DFT results

With HSE, we obtain for K₂PdZn₂Cl₈ [#12] a theoretical VBM–CBM gap of 3.37 eV.
With r2SCAN+rVV10, we obtain for MoSi₃C₄ [#42] a theoretical VBM–CBM gap of 0.00 eV.
With HSE, we obtain for the (001) surface of WRu12 [Im-3] (10.7 Å film) a theoretical VBM–CBM gap of 0.00 eV.
Calculations on a sheet of Hf2NbTe2 [I4/mmm] (2 layers) with SCAN+rVV10 yield a theoretical VBM–CBM gap of 0.00 eV.
Calculations on the Ga₂SSeTe(010) surface [#8] (3.9 Å thick) with GGA-PBEsol yield a theoretical VBM–CBM gap of 1.96 eV.
With HISS, we obtain for CaCu₂Al₂ [#139] a theoretical VBM–CBM gap of 0.00 eV.
With GGA-PBEsol, we obtain for the (100) surface of LaRuCoB2 [I-4m2] (11.3 Å film) a theoretical VBM–CBM gap of 0.00 eV.
With HSE03, we obtain for the Sc₄PtNi₂Au(101̄0) surface [#166] (5.3 Å thick) a theoretical VBM–CBM gap of 0.00 eV.
With BEEF-vdW, we obtain for YPt₅Al₂ [#139] a theoretical VBM–CBM gap of 0.00 eV.
With HSE06+D3, we obtain for LiH₃SO [#12] a theoretical VBM–CBM gap of 5.65 eV.
Calculations on SbNO [#9] with vdW-DF2 yield a theoretical VBM–CBM gap of 0.89 eV.
Calculations on the WRh₅(101̄0) surface [#189] (8.1 Å thick) with r²SCAN yield a theoretical VBM–CBM gap of 0.00 eV.
With HSE03, we obtain for the (010) surface of Ni5Si2 [Cccm] (11.0 Å film) a theoretical VBM–CBM gap of 0.00 eV.
Calculations on a (110)-oriented slab of VIr₈ (film thickness ~11 Å, {100}-oriented with respect to the parent cubic axes, Cu in place of the outermost Ir) with GGA-PBEsol yield a theoretical VBM–CBM gap of 0.00 eV.
With HSE, we obtain for a (110)-oriented slab of HfAuAg (thickness ≈ 8 Å, Hg substituted for the outermost Ag) a theoretical VBM–CBM gap of 0.00 eV.
Calculations on the Y₂PdAg(110) surface [#123] (14.9 Å thick) with HSE yield a theoretical VBM–CBM gap of 0.00 eV.
Calculations on the RbKC₂(010) surface [#62] (5.7 Å thick) with HSE yield a theoretical VBM–CBM gap of 3.36 eV.
With HSEsol+SOC, we obtain for the (010) surface of LaNbO4 [P2/c] (5.7 Å film) a theoretical VBM–CBM gap of 5.90 eV. In the lab, bulk LaNbO4 (monoclinic fergusonite, C2/c) shows a band gap of 4.35 eV (powder, UV-vis diffuse reflectance).
With HSE03, we obtain for the Fe₂Co₂Al₇(010) surface [#12] (11.1 Å thick) a theoretical VBM–CBM gap of 0.00 eV.
With HSE06+D3(BJ), we obtain for BaTl₂O₂ [#166] a theoretical VBM–CBM gap of 2.38 eV.
With N12-SX, we obtain for CsSn2Br5 [I4/mcm] a theoretical VBM–CBM gap of 3.28 eV. As measured, it has an optical gap of 3.3 eV (powder, diffuse reflectance).
With r²SCAN, we obtain for Fr2MgSe2 [Ibam] a theoretical VBM–CBM gap of 2.39 eV.
Calculations on the Sc₅SiTe₄(100) surface [#87] (4.5 Å thick) with HSE yield a theoretical VBM–CBM gap of 0.00 eV.
Calculations on Sn₃SiS₄Te₄ [#1] with HSE06+D3(BJ) yield a theoretical VBM–CBM gap of 1.86 eV.
Calculations on the (100) surface of Ta6CrRu [I4/mmm] (6.7 Å film) with GGA-PBEsol yield a theoretical VBM–CBM gap of 0.00 eV.
Calculations on BaRh₂GeP [#107] with HSE12s+SOC yield a theoretical VBM–CBM gap of 0.00 eV.
Calculations on the SrGa₂Si₂(112̄0) surface [#164] (8.4 Å thick) with HSE yield a theoretical VBM–CBM gap of 0.40 eV.
Calculations on Na₂LiRhH₆ [#225] with GW (G0W0 from r2SCAN) yield a theoretical VBM–CBM gap of 4.86 eV.
With HSE06+D3(BJ), we obtain for a freestanding sheet of NbCoTe₂ [#64] (2-layer) a theoretical VBM–CBM gap of 0.00 eV.
With HSE, we obtain for the InAl₃P₂Sb₂(112̄0) surface [#160] (8.4 Å thick) a theoretical VBM–CBM gap of 1.62 eV.
Calculations on the InBiSe₂(101̄0) surface [#166] (8.5 Å thick) with HISS+SOC yield a theoretical VBM–CBM gap of 0.00 eV.
With HSE03, we obtain for the Pd₆CuAl₂(001) surface [#69] (6.1 Å thick) a theoretical VBM–CBM gap of 0.00 eV.